Tl-2212 (TBCCO-2212) / r2SCAN+rVV10 / volume 14.6 Å³ per atom [measured: volume = 14.52 Å³/atom (diffraction)]
DyVO4 (space group I41/amd) / DFT (PBE) / energy of formation -3.05 eV per atom